First-principles data

| compound | symmetry | system | theory | computed Eg [eV] | expt. |
|---|---|---|---|---|---|
| GaZnAsO | No. 29 | - | r2SCAN+rVV10 | 0.72 | - |
| B₅N₂P₂As | No. 119 | uniaxial strain ε = -2% along [001] | DFT (r2SCAN) | 0.42 | - |
| AgRbTe | No. 187 | - | ωB97X | 5.22 | - |
| CoRh₂Hf | No. 123 | - | hybrid DFT (HSE06) | 0.00 | - |
| InK₄I₃Br₂ | No. 12 | uniaxial strain ε = +2% along [010] | DFT (PBEsol) | 2.62 | - |
| CdAt₃ | No. 5 | - | DD-PBE0 | 2.37 | - |
| GaCd₂AgSe₄ | No. 121 | - | LAK | 1.24 | GaCd2AgSe4 (phase not stated): band gap = 1.7 eV (293 K, approximate value) |
| VAu₃Se₄ | No. 215 | (110) in-plane biaxial strain of +1.5%, no out-of-plane cell relaxation | r2SCAN+rVV10 | 0.64 | - |
| Ag2CO3 | P21/m | +0.75% shear strain between [001] and [010] | hybrid DFT (HSE06) | 2.06 | unstrained Ag2CO3 (monoclinic, P21/m): band gap = 2.5 eV |
| Ag₂MgGeS₄ | No. 111 | - | DFT (PBEsol) | 0.54 | - |
| fergusonite NbYO₄ | No. 15 | - | RS-DDH | 5.84 | optical gap = 4.4 eV (at an unstated temperature, from Tauc plots of transmittance, on a single crystal) |
| TiP2O6F2 | P-3m1 | -1.5% biaxial strain in the (0001) plane | HSE06+D3 | 4.23 | - |
| K2AuCuS2 | C2/m | - | hybrid DFT (HSE06) | 2.26 | - |
| WTiCrN₃ | No. 156 | - | DFT (PBEsol) | 0.00 | - |
| wurtzite AlP | No. 186 | biaxial ε∥ = +1%, (0001) plane | hybrid DFT (HSE06) | 2.68 | unstrained AlP (F-43m): band gap = 2.52 eV |
| ordered ZnSe₀.₅Te₀.₅ | No. 160 | biaxial ε∥ = +2%, (0001) plane | r2SCAN0 | 2.45 | unstrained ZnSe0.5Te0.5 (alloy, F-43m): band gap = 2.12 eV |